Simulation summary

zincblende CdSe by AM05 => orientation-averaged shear modulus G 16.4 GPa, E_iso 44.3 GPa, Poisson's ratio of a randomly oriented polycrystal 0.350, elastic modulus C11 61.9 GPa, elastic modulus C12 42.8 GPa, elastic modulus C13 42.8 GPa [measured: CdSe (F-43m): Young's modulus = 53 GPa (film, on GaSb (211)B substrate, nanoindentation); CdSe (P63mc): shear modulus = 15.29 GPa (polycrystal, 295 K, from pulse-echo speeds of sound), Poisson's ratio = 0.37]